DFT results

ordered AlP0.6As0.4 in C2, neutral Va_As, cell size N_atoms = 30 | r2SCAN+D3(BJ)-ATM | total spin moment per cell: 1 μB | maximum atom-resolved spin moment: 0.076 μB
CaCs2I2Cl2 in I4/mmm | GGA-PBEsol (remark: doubtful: two programs disagree under PBEsol) | CBM effective mass: 0.59 m_0
IrGe4 in P3121, Ca_Ir, 1-in-6 replacement | rMS-RPBEl (remark: doubtful: it includes the strain energy of another functional's geometry) | ΔE_sub: 2.47 eV
Ga3ZnZr2 in R-3m, neutral Va_Zr, 24-atom host supercell, chemical potentials taken from the elemental phases | r2SCAN+rVV10 | E_form: 2.39 eV
Sn5BaTe6 in C2/m | SevenNet-0 (machine-learned potential) | V/N: 35.2 Å^3/atom
NiCoRu2(11-20) surface in P-6m2, thickness t = 5.2 Å | r2SCAN meta-GGA | calculated electronic band gap: 0.00 eV
Nb2Ca2O7 in Fd-3m | GGA-PBEsol | cell length a: 10.40 Å [experiment: a = 10.34 Å (diffraction)]
NiCsAs in P-1 | HSE06 hybrid DFT | DOS near EF (about ±0.4 eV): 0.344 states/eV per atom
TiZrBa2O6 in P4mm, Sc_Ti, 1-in-4 replacement | r2SCAN meta-GGA | cell length a: 5.809 Å | unit-cell parameter c: 4.182 Å | average nearest-neighbor distance at the 5-coordinate dopant site: 2.090 Å | relative change in volume per atom: 1.145 %
Hf3S2Se3Te in Cm, two-dimensional structure, N = 2 layers | vdW-DF3-opt1 (remark: doubtful: the gap is so narrow that the bands may be crossed or inverted) | calculated electronic band gap: 0.13 eV
NiSc, (110) slab, t ≈ 9 Å, outermost Ni atoms replaced with Pd | BEEF-vdW | vacuum work function: 3.81 eV
ZnAuZr2 in I4/mmm, In_Zn, 1-in-8 replacement | r2SCAN meta-GGA | cell length a: 4.292 Å | unit-cell parameter c: 8.297 Å | average nearest-neighbor distance at the 12-coordinate dopant site: 3.052 Å | relative change in volume per atom: 1.206 %
SnIn3AuSb in Pmm2 | r2SCAN meta-GGA | DOS near EF (about ±0.4 eV): 0.481 states/eV per atom
Na2Te3Mo3O16 in C2, neutral Va_O (site 3 of 8), cell size N_atoms = 24 | HSE06 hybrid DFT | mean radial displacement of the defect's first coordination shell (positive outward): 0.192 Å | maximum atomic displacement in the host lattice: 1.465 Å
Y5BSe4 in I4/m, neutral Va_Y (next to 2 B and 4 Se), cell size N_atoms = 40 | OFR2 | DOS near EF (about ±0.4 eV): 0.305 states/eV per atom
ordered In0.625Al0.375As in Cm, Ge_Al (site 2 of 3), 1-in-6 replacement | GGA-PBEsol | ΔE_sub: 1.37 eV
TiSe2S in P21/m | GFN1-xTB (tight binding) | DOS near EF (about ±0.4 eV): 0.419 states/eV per atom
Sc3HfTi4N8 in C2/m | GGA-PBEsol | V/N: 10.2 Å^3/atom
Ge3Sb2Se2Te4 in Cm, neutral Sb_Se (site 1 of 2), cell size N_atoms = 33 | HSE06 hybrid DFT | calculated E_gap (HOMO-LUMO): 0.000 eV
ordered AlP0.8Sb0.2 in I-4 | PBEsol+SOC | calculated largest spacing between adjacent energy levels near the Fermi level: 1.219 eV | calculated E_gap (HOMO-LUMO): 1.219 eV
Ca4Sr2Ba(11-20) surface in P3m1, thickness t = 10.0 Å | AM05 | DOS near EF (about ±0.2 eV): 0.996 states/eV per atom
RuSrBa2O6 in R-3, Cl_O, 1-in-24 replacement | r2SCAN+rVV10 (remark: not the ground state) | DOS near EF (about ±0.4 eV): 0.306 states/eV per atom | spin polarization around the Fermi energy: 98.43 % | total spin moment per cell: 9 μB | maximum atom-resolved spin moment: 1.493 μB
ordered GaAs0.5Sb0.5(110) surface in I-42d, thickness t = 6.3 Å | GGA-PBEsol | vacuum work function: 4.83 eV
PdGeSe in Pca21 | GGA-PBEsol | V/N: 18.2 Å^3/atom
In2NAs(110) surface in Pmc21, thickness t = 13.5 Å | GGA-PBEsol | EA: 4.66 eV
La2NSeF in C2/m, (110) surface, 11.4 Å film | HISS | EA: 2.06 eV
GaPt2CaSi(100) surface in P4/nmm, thickness t = 4.1 Å | GGA-PBEsol (remark: doubtful) | DOS near EF (about ±0.2 eV): 0.485 states/eV per atom
Mg6Se4TeS in Cm | r2SCAN meta-GGA | mean Te–neighbor distance (4 nearest neighbors): 2.733 Å | mean S–neighbor distance (4 nearest neighbors): 2.486 Å
Al3InPAs3(11-20) surface in P3m1, thickness t = 10.1 Å | r2SCAN meta-GGA | ionisation energy: 5.48 eV
Hf2TiPd2Ni2Sb4 in P1, Co substituting for Ni (site 1 of 2), 1 in 6 | GGA-PBEsol | ΔE_sub: 0.18 eV
La3In3Ga in P-1, neutral La vacancy (8-fold site), 28-atom cell, from the pure elements | MACE-MPA-0 (machine-learned potential) | E_form: 2.43 eV
LiNbOsSn in F-43m, (110) surface, 6.7 Å film | rev-vdW-DF2 | vacuum work function: 4.14 eV